In1 N1 [R3m]
functional: r2SCAN+rVV10
volume: 15.5 Å³/atom
expt.: In1 N1 (P63mc): volume = 15.39 Å³/atom (diffraction)

MnAs [P4/nmm]
functional: r2SCAN
theoretical band gap: 0.00 eV
expt.: MnAs (P63/mmc): band gap = 0 eV (a metal, no gap)